DFT results

[PBE+D3(BJ)] InGaSeTe (R3m, #160), 2D sheet, 2 layers (remark: doubtful): IP = 4.80 eV
[PET-MAD-S 1.6 (machine-learned potential)] In (indium) (Im-3m, #229), Ag_In, 1 in 32: substitution energy E_sub = 0.20 eV
[DFT-PBEsol] 2H-gallium arsenide, (11-20) slab, 10.0 Å film: IP = 5.13 eV; vs measured: GaAs (phase not stated): ionisation energy = 5.47 eV (photothreshold)
[r2SCAN+rVV10] periclase (magnesium oxide), He_i[0], 32-atom cell: maximum change in position of a host atom = 0.105 Å
[DFT-PBEsol] Ta-Mo compound TaMo (Cmmm, #65), v_Ta[0], 32-atom cell: near-Fermi-level density of states (DOS, window half-width ≈ 0.4 eV) = 0.751 states/eV per atom
[DFT-PBEsol] Hf2GeSiO8 (C2/m, #12): volume per atom = 10.6 Å3/atom
[DFT-HSE06] HfTiO4 (P21): calculated VBM–CBM gap = 4.08 eV; vs measured: HfTiO4 (orthorhombic, Pbcn): optical gap = 3.42 eV (nanostructure, nanocrystalline sputtered film, allowed indirect transition, optical transmission)
[PBE+D3] cubic rubidium selenide, (1 1 0) slab, 5.7 Å film (remark: doubtful: it includes the strain energy of another functional's geometry): γ_surf = 0.29 J m⁻²
[PET-OMat-S (machine-learned potential)] Ag-In compound Ag5In3 (P-3m1, #164) (remark: without LO-TO splitting): top zone-centre optical mode = 153 1/cm
[DFT-PBEsol] CSi3 (P3m1, #156): unit-cell edge length a = 3.373 Å, unit-cell parameter c = 5.905 Å, crystal density = 2.748 g/cm³, mean distance to the closest neighbouring atom = 2.023 Å, shortest interatomic distance = 1.916 Å
[DFT-PBE] MgPbCSe (R3m, #160), (11-20) slab, 5.9 Å film (remark: doubtful: the cells may differ in a second way, such as a distortion that only some of them made, so their differences needn't come from the stated change): IP = 4.33 eV
[RPBE] diamond-cubic germanium (Fd-3m, #227), (1 1 0) slab, 4.0 Å film, hydrogen-capped: CBM depth below vacuum = 3.22 eV
[DFT-PBE] anatase TiO2 (I41/amd), (110) surface, 4.0 Å film: calculated minimum direct band gap = 1.818 eV; vs measured: bulk TiO2 (anatase, I41/amd): smallest direct gap = 3.98 eV (experiment quoted from earlier work)
[HSEsol] SnGe7SSe7 (Pm, #6): calculated max. energy gap near EF = 1.073 eV, calculated HOMO-LUMO gap = 1.073 eV
[DFT-r2SCAN] Ti-Al compound TiAl2 (P2_1/m, #11): near-Fermi-level density of states (DOS, window half-width ≈ 0.4 eV) = 0.637 states/eV per atom
[DFT-PBE] Nb-W compound NbW (Cmmm, #65), (0 1 0) slab, 6.8 Å film: E_vac − EF = 4.69 eV
[DFT-PBEsol] MgZn3S2Se2 (P3m1, #156), (11-20) slab, 9.8 Å film: γ_surf = 0.37 J m⁻²
[WC] titanium vanadium oxide (TiVO4) (P2_1, #4): magnetic moment per atom = 0.16 μ_B/atom
[DFT-PBE] NbP (niobium phosphide) (I4_1md, #109), As_P, under -2% of biaxial strain in the (001) plane, 1 in 18: unit-cell edge length a = 3.276 Å, unit-cell parameter c = 11.73 Å, average bond length at the dopant site (6 nearest neighbors) = 2.569 Å, ΔV/V (per-atom volumes) = 0.376 %
[DFT (LDA)] Ga2TeSe (R3m), As substituting for Se, under -0.5% of biaxial strain in the (0001) plane (on the ordered crystal's own axes), 25% As: calculated HOMO-LUMO gap = 0.000 eV
[DFT-PBEsol] Cu-Ga-Al compound CuGaAl (F-43m, #216): unit-cell edge length a = 5.732 Å, crystal density = 5.651 g/cm³, mean distance to the closest neighbouring atom = 2.482 Å, shortest interatomic distance = 2.482 Å
[DFT-PBEsol] alpha-quartz SiO2 (P3221), (0001) surface, 5.4 Å film: mean distance to the closest neighbouring atom = 1.586 Å, height difference between the highest and lowest nuclei in the film = 4.516 Å, shortest interatomic distance = 1.530 Å
[DFT-PBEsol] Mg2CdZnTeSO2 (Pm, #6) (remark: doubtful: the cell and its end members may not have kept one structure): mixing enthalpy with respect to Pm Mg2CdZnS2O2 and Pm Mg2CdZnTe2O2 = 54.05 meV/atom
[PW91] Au-Ag compound Au2Ag (Immm, #71), (0 1 0) slab, 4.1 Å film: calculated VBM–CBM gap = 0.00 eV
[DFT-PBE] Rh-Cu-Al compound RhCuAl4 (I422, #97), Zn_Al, 1 in 16: unit-cell edge length a = 6.020 Å, unit-cell parameter c = 5.074 Å, average bond length at the dopant site (15 nearest neighbors) = 2.975 Å, ΔV/V (per-atom volumes) = 0.094 %
[DFT-HSE06] karrooite (magnesium dititanate), (0 1 0) slab, 9.8 Å film: calculated minimum direct band gap = 4.353 eV; vs measured: bulk MgTi2O5 (pseudobrookite, Cmcm): band gap = 3.4 eV
[MACE-MPA-0 (machine-learned potential)] Al2O3 (R3m), (11-20) surface, 6.0 Å film: γ_surf = 1.03 J m⁻²; vs measured: Al2O3 (phase not stated): mean surface energy = 0.905 J/m² (face)
[MACE-MPA-0 (machine-learned potential)] GeSi2O6 (C222, #21): volume per atom = 14.8 Å3/atom
[DFT-PBE] WSeS (tungsten sulfoselenide), 2D sheet (remark: doubtful): IP = 5.12 eV
[DFT-PBE] yttrium silver telluride (YAgTe2) (P-42_1m, #113), (1 0 0) slab, 13.8 Å film: CBM depth below vacuum = 4.39 eV
[HSE06@PBE] zinc-blende CdS (F-43m), (110) surface, 16.8 Å film: CBM depth below vacuum = 4.48 eV; vs measured: CdS (P63mc): electron affinity = 4.5 eV
[DFT-PBEsol] GeS (germanium monosulfide), Br_S in a sheet, 1 in 16 (remark: doubtful): M_tot per cell = 0.497 μ_B, maximum local spin moment = 0.052 μ_B